Calculated properties

crystal & space group & case & method & remark & ionisation energy [eV] & experimental value \\
\hline
beta-gallium(II) sulfide & P6$_{3}$/mmc & two-dimensional (2D) nanosheet, 1 layer & PBEsol+D3 & - & 6.22 & GaS (P63/mmc): ionisation energy = 6.5 eV (ultraviolet photoemission in ultrahigh vacuum) \\
Bi2Sb2Se3Te3 & - & sheet & DFT-PBEsol & doubtful & 5.63 & - \\
Si3C2Ge & Imm2 & (100) surface, 9.7 Å film & DFT (LDA) & - & 5.34 & - \\
GaAlO3 & R-3 & (0001) surface, 4.5 Å film & HSE06@PBE & - & 7.20 & - \\
(010) tantalum pentoxide surface & Cmmm & 6.6 Å film & AM05 & - & 5.30 & - \\
half-Heusler TiNiSn & F-43m & (110) surface, 4.1 Å film & DFT-PBE & - & 4.15 & - \\
(11-20) Ga$_{2}$NP surface & P3m1 & 5.3 Å film & PBE+D3(BJ) & - & 5.40 & - \\
wulfenite (lead molybdate) & I4$_{1}$/a & (001) face, 12.3 Å film & DFT-PBE & - & 7.22 & - \\
(11-20) AlGaNAs surface & P3m1 & 5.3 Å film & DFT (LDA) & - & 5.12 & - \\
lead selenite & P2$_{1}$/m & two-dimensional (2D) nanosheet, 1 layer & HSE06@PBE & - & 6.82 & - \\
(11-20) AlGaN$_{2}$ surface & P3m1 & 9.5 Å film & HSE06@PBE & - & 6.71 & - \\
rubidium borohydride & - & thin (001)-oriented layer, about 10 Å thick (on the ordered crystal's own axes) & hybrid DFT (HSE06) & - & 7.43 & - \\
(11-20) PbSi$_{2}$Ge$_{3}$ surface & P3m1 & 8.3 Å film & DFT-PBEsol & - & 4.66 & - \\
(11-20) Cd$_{2}$SSe surface & P3m1 & 4.3 Å film & HSE06@PBE & - & 6.66 & - \\
titanium dioxide & - & thin (001)-oriented layer, about 9 Å thick, with S for the outermost O & DFT-PBEsol & - & 7.18 & - \\
(11-20) AlGaNP surface & P3m1 & 7.0 Å film & DFT-PBEsol & - & 5.35 & - \\